formula & space group & observed & method & result \\
\hline
Co13Ir2Pd2B2 & P2/m & - & DFT (r2SCAN) & ΔE_f 0.0 eV atom⁻¹ \\
TeO₂ & Pbcn, No. 60 & TeO2 (P41212): band gap 3.58 eV (powder, 295 K, diffuse reflectance) & hybrid DFT (HSE06) & theoretical electronic band gap 4.5 eV \\
PtSi3 & P-3m1 & - & DFT (r2SCAN) & density ρ 6.57 g/cm3; energy above the lowest-energy combination of other phases 20 meV/atom; cohesive energy per atom 5.25 eV atom⁻¹; DOS at E_F 0.16 per eV per atom \\
Ag2TaXeF11 & C2/c & - & HSE06+D3 & theoretical electronic band gap 2.0 eV \\